Calculated properties

GeSn5C2 (R3m) / PET-MAD-S 1.6 (machine-learned potential) (remark: without LO-TO splitting) / ω_max(Γ): 649 1/cm
Sc2In2GaN5 (R3m), (0001)-plane biaxial strain: +1.5% / BLYP / calculated direct gap E_g,dir: 1.151 eV
fluorite-type PtSn2 / r²SCAN / volume per atom: 22.7 Å³ per atom [expt.: volume = 22.25 Å³/atom (diffraction)]
Cd3HgTe4 (P-43m), +1% biaxial strain in the (001) plane / PET-OMat-S+D3(BJ) (machine-learned potential) / volume per atom: 35.0 Å³ per atom
In3GaP4 (R3m), [0001] axis strained uniaxially by +1.5% / DFT-LDA / hole effective mass (harmonic mean over directions): 0.117 mₑ
Al2PBi (R-3m), (0001)-plane biaxial strain: -2.4% / GGA-PBEsol / out-of-plane strain normal to (0001): 2.711 %
w-boron nitride (P63mc), (10-10)-plane biaxial strain: -1% / PET-OMat-S (machine-learned potential) / volume per atom: 5.9 Å³ per atom [expt.: unstrained BN (F-43m): volume = 5.91 Å³/atom (diffraction)]
TiNbN2 (P4/mmm), using the ZrNbN2 cell parameters / RPBE / D(E) averaged from about 0.2 eV below to about 0.2 eV above E_F: 0.587 states/eV per atom
zirconium silicate (ZrSiO4) (Ima2), at 3 gigapascals / MACE-MPA-0+D3(BJ) (machine-learned potential) / volume per atom: 18.5 Å³ per atom [expt.: ZrSiO4 (I41/amd) at ambient pressure: volume = 10.88 Å³/atom (diffraction)]
RbBaI3 (Pnma) / GGA-PBEsol / effective mass of electrons: 1.00 mₑ
NaFeSn3O8 (Cm) / r²SCAN / magnetization M: 0.00 Bohr magnetons per atom
Sr2Ni2Si3 (Cmcm) / GGA-PBE / magnetization M: 0.00 Bohr magnetons per atom
HfGe2Si3N8 (C2), -1% biaxial strain in the (001) plane / GGA-PBEsol / calculated direct gap E_g,dir: 1.881 eV
Ge2HfN4 (Pm) / GGA-PBEsol / calculated bandgap energy: 1.66 eV
niobium phosphide (NbP) (I41md), [001] axis strained uniaxially by -1.5% / GGA-PBEsol / strain energy E_s: 2.640 meV per atom / uniaxial stress σ (positive in tension): -3.503 GPa
BiSb5Te9, nanosheet, -1% in-plane uniaxial strain perpendicular to the shortest lattice vector / GGA-PBE / lattice parameter a: 4.339 Å / length of lattice vector b: 22.32 Å / average nearest-neighbor distance: 3.046 Å / thickness d from the bottommost to the topmost atom: 7.523 Å / shortest Sb–neighbor distance in the first coordination shell: 2.987 Å / maximum distance from Sb to its first-shell neighbors: 3.227 Å
MoHg7 (Fm-3m) / WC (remark: doubtful) / D(E) averaged from about 0.2 eV below to about 0.2 eV above E_F: 0.263 states/eV per atom
MgSnAs2 (R3m) / HSEsol / calculated bandgap energy: 0.00 eV
Ga5AlN6 (P3m1) / PET-OMAD-S (machine-learned potential) / volume per atom: 11.2 Å³ per atom
Ti4Pt3NiSi8 (Pm) / r²SCAN / E_form: -0.49 eV per atom
KNbO3 (Pm-3m), -1.6% uniaxial strain along [111] / rev-vdW-DF2 (remark: doubtful: the result may have an error that comes from the set-up or the analysis) / effective mass of electrons: 0.38 mₑ
Nb3V3SnGe (Pmm2), -1.6% uniaxial strain along [010] / GGA-PBE / lattice parameter a: 5.108 Å / length of lattice vector b: 5.053 Å / c-axis length: 5.030 Å / theoretical density: 7.966 g/cc / average nearest-neighbor distance: 2.525 Å / shortest Sn–neighbor distance in the first coordination shell: 2.821 Å
LiBiO2 (P4mm) / SevenNet-l3i5+D3(BJ) (machine-learned potential) (remark: doubtful: the cell is unstable against strain in DFT) / C11: 116.8 GPa / C12: 135.6 GPa / C13: 8.51 GPa / C33: 56.23 GPa / C44: 4.74 GPa
Hg2Cd3S2Se3 (R3m) / PET-OMat-S (machine-learned potential) / compression modulus: 46 GPa